Compound, Symmetry, Case, Functional, Remark, Result, experimental value
PtCuAl3, P3m1, "neutral Pt vacancy, 30-atom cell", DFT-PBE, -, "avg. 1NN radial relaxation around the defect (+ outward, − inward) -0.064 Å; maximum host-atom displacement 0.159 Å", -
SnSi5C6, P31m, -, hybrid DFT (HSE06), -, theoretical bandgap 3.3 eV, -
LiSbSe2, Cm, -, DFT (LDA), -, E_f -0.6 eV atom⁻¹, -
(010) CoNiGeSi surface, "Pmn21, orthorhombic", 5.3 Å slab, DFT-PBEsol, -, vacuum work function 4.8 eV, -
(110) AuAgIn surface, "F-43m, cubic", 11.3 Å slab, PET-OMat-S (machine-learned potential), -, surface energy per unit area 0.6 J m⁻², -
Sb2SeTe2, R3m, -, hybrid DFT (HSE06), -, theoretical bandgap 0.3 eV, "Sb2SeTe2 (alloy, R-3m): band gap = 0.38 eV (4.2 K, infrared transmission)"
MgNSe3, "R-3, rhombohedral", "two-dimensional structure, 2L", DFT (LDA), -, DOS near EF (about ±0.2 eV) 0.180 states/eV per atom, -
In2PSb, "R3m, rhombohedral", "sulfur on the phosphorus site, 1/7 substitution", DFT-PBEsol, -, DOS near EF (about ±0.4 eV) 0.127 states/eV per atom, -
(100) Cu2As surface, "P4/nmm, tetragonal", 9.4 Å slab, MACE-MPA-0 (machine-learned potential), -, surface energy per unit area 0.7 J m⁻², -
Ti2SnSi3O12, "P1, triclinic", -, DFT-PBEsol, -, average volume per atom 15 Å³/atom, -
CaZn2Si2, Imm2, "neutral Si interstitial, 25-atom cell, from the pure elements", DFT-PBE, -, defect formation enthalpy ΔHf 2.2 eV, -
(101) L1₀-ordered AgAu surface, -, 9.6 Å slab, RPBE, -, vacuum work function 4.5 eV, -
MgTiO3, -, sheet, DFT-PBEsol, -, CBM depth below vacuum 1.7 eV, -
CdZn3S2Se2, "P3m1, trigonal", "indium on the zinc site (site 1 of 3), doped with 16.7% indium", rSCAN, "doubtful: the moment doesn't fit the electron count, so bands are partly filled on this k-mesh", theoretical energy gap between occupied and unoccupied states 0.000 eV, -
Al4P2S3, "P-6m2, hexagonal", -, DFT-PBE, -, bulk modulus 80 GPa, -
GePbCSn, "R3m, rhombohedral", -, PET-OMAD-S (machine-learned potential), -, E_f 0.8 eV atom⁻¹, -
InGa2AlO6, "R3, rhombohedral", -, mBJ, doubtful, hole eff. mass (directional harmonic avg.) 1.769 mₑ, -
Ga2SeS, R3m, "sheet, 3 layers", r2SCAN+D3(BJ), doubtful, CBM depth below vacuum 3.7 eV, -
ZrTa2C3, "C2/m, monoclinic", "scandium on the zirconium site, doped with 16.7% scandium", DFT-PBE, -, lattice parameter a 5.562 Å; lattice parameter b 9.620 Å; c-axis length 5.573 Å; mean dopant-site bond length (CN = 6) 2.303 Å; relative change in volume per atom -0.341 %, -
Se, "Pbam, orthorhombic", -, PBEsol+D3, -, DOS near EF (about ±0.4 eV) 0.472 states/eV per atom, -
HfSnSSe3, "P3m1, trigonal", "bromine on the sulfur site, 1/4 substitution", PBE+D3(BJ), -, theoretical energy gap between occupied and unoccupied states 0.000 eV, -
(11-20) ZnHfO3 surface, "R3c, rhombohedral", 10.6 Å slab, DFT-PBE, -, ionisation energy 6.5 eV, -
willemite-II Si3N4, "I-43d, cubic", "neutral missing nitrogen atom, 28-atom simulation cell", hybrid DFT (HSE06), -, theoretical max. energy gap near EF 2.387 eV; theoretical energy gap between occupied and unoccupied states 0.000 eV; net spin magnetic moment per cell 1 μ_B; largest single-site spin moment (m_max) 0.098 μ_B, undoped Si3N4 (amorphous): band gap = 5.0 eV (stoichiometric)
InAs, -, "(110)-oriented slab, thickness of about 9 Å, with substitution of the outermost As by N", HSE06@PBE, -, ionisation energy 5.2 eV, -